Q: What does DFT (PBEsol) give for ScAlO₃ [R3m] (uniaxial strain ε = +2% along [112̄0])?
A: The hole mass (harmonic mean over directions) is 0.879 m_e, the energy relative to the unstrained cell is 2.555 meV/atom and the uniaxial stress, positive in tension is 4.018 GPa.

Task: estimate the r2SCAN meta-GGA result for Ca2In3As3 [P4mm] (+0.5% uniaxial strain along [110]).
Answer: density of states within about 0.2 eV of the Fermi level 0.259 states/eV per atom

Q: What does DFT (PBE) give for a 2D form of SnZrF₆ (+0.5% in-plane biaxial strain)?
A: The ionization energy is 6.98 eV.

Q: What does HSE06 hybrid DFT give for MgCd₂Hg₃Se₆ [P3m1]?
A: The theoretical smallest direct gap is 0.668 eV.

Task: estimate the PBE0 result for GeSi₅N₈ [Pm] (under biaxial strain of -3.6% in the (100) plane).
Answer: theoretical band gap 6.40 eV

Q: What does optB88-vdW give for Cu₂NiAl [Fm3̄m]?
A: The volume is 12.1 Å³/atom.

Task: estimate the GW (G0W0 from PBEsol) result for hexagonal La2O3 [P-3m1] (+2.25% biaxial strain in the (0001) plane).
Answer: theoretical smallest direct gap 5.446 eV
Experiment gives La2O3 (C-form, Ia-3) an optical gap of 5.6 eV (film, onset of strong absorption, UV absorption edge).

Q: What does r2SCAN meta-GGA give for brannerite-type ZnV₂O₆?
A: The lattice constant a is 9.260 Å, the lattice constant b is 3.495 Å, the lattice constant c is 6.574 Å, the density is 4.431 g/cm³, the mean distance to the nearest neighbour is 1.746 Å and the β of the conventional cell is 112.0 °.
Experimentally, it has a = 9.265, b = 3.524, c = 6.589 Å (monoclinic ambient phase, 300 K, powder XRD, on the paper's own axes). Experimentally, ZnV2O6 (C2) has a density of 4350 kg/m³.

Task: estimate the DFT (PBEsol) result for TiSiC₂ [P6₃mc].
Answer: mean electron mass 0.36 m_e

Task: estimate the DFT-LDA result for TiW4Ru5 [P4/mmm] (+0.8% biaxial strain in the (001) plane).
Answer: density of states within about 0.2 eV of the Fermi level 0.861 states/eV per atom

Q: What does PET-OMat-S (machine-learned potential) give for Fe [Fm3̄m]?
A: The bulk modulus is 107 GPa.
As measured, Fe (Im-3m) has a bulk modulus of 168 GPa.

Task: estimate the SevenNet-0 (machine-learned potential) result for NiPt₆Ge [P4/mmm].
Answer: highest zone-centre vibration of the computed cell 175.2 cm⁻¹

Task: estimate the DFT (PBEsol) result for Al₃InP₄ [P4̄3m] (under biaxial strain of +0.5% in the (001) plane).
Answer: density 3.062 g/cm³, mean distance to the nearest neighbour 2.399 Å, shortest distance from Al to its first shell of neighbours 2.382 Å, longest distance from Al to its first shell of neighbours 2.382 Å and strain normal to the (001) plane -0.535 %

Q: What does WC give for RuCu3 [P-6m2] (on the lattice of NiCu3)?
A: The density of states within about 0.2 eV of the Fermi level is 0.702 states/eV per atom and the mean Fermi velocity is 4.853 10⁵ m/s.

Q: What does HSE06@PBE give for GeSiO4 [P21]?
A: The theoretical band gap is 5.91 eV.

Task: estimate the PET-OMAD-S (machine-learned potential) result for BaCaSb₄ [Pm] (remark: without LO-TO splitting).
Answer: top optical phonon 187 cm-1

Q: What does CHGNet 0.3.0 (machine-learned potential) give for hexagonal diamond Si (uniaxial strain ε = +1.2% along [11̄00])?
A: The volume is 20.5 Å³/atom.
Experiment gives unstrained Si (Fd-3m) a volume of 20.02 Å³/atom (diffraction).

Q: What does DFT (PBE) give for Co₂NiSi₆ [I4/mmm] (uniaxial strain ε = -1% along [110])?
A: The mean transverse strain is 0.378 %.

Task: estimate the PBE+D3(BJ) result for CuSe [P4/nmm] (uniaxial strain ε = -2.25% along [100]).
Answer: lowest optical phonon at the zone centre (negative if imaginary) 114.2 cm⁻¹

Task: estimate the PBE+D3(BJ) result for W₃TaS₄Se₄ [P6̄m2].
Answer: energy of formation -0.80 eV/atom

Task: estimate the PBE+U result for CuGaOTe [P3m1] (at 3 gigapascals).
Answer: volume 18.3 Å³/atom

Q: What does PBE0@PBE give for Mg2STe [P3m1] (-1% biaxial strain in the (11-20) plane)?
A: The theoretical band gap is 3.03 eV.

Task: estimate the PBE+D3(BJ) result for LiAuSe [P6₃/mmc] (remark: doubtful: it relaxed to a cell whose proportions differ from the given one's by over 8%).
Answer: theoretical band gap 0.00 eV

Q: What does LAK give for CaNi₂As₂ [I4/mmm]?
A: The density of states within about 0.2 eV of the Fermi level is 0.465 states/eV per atom.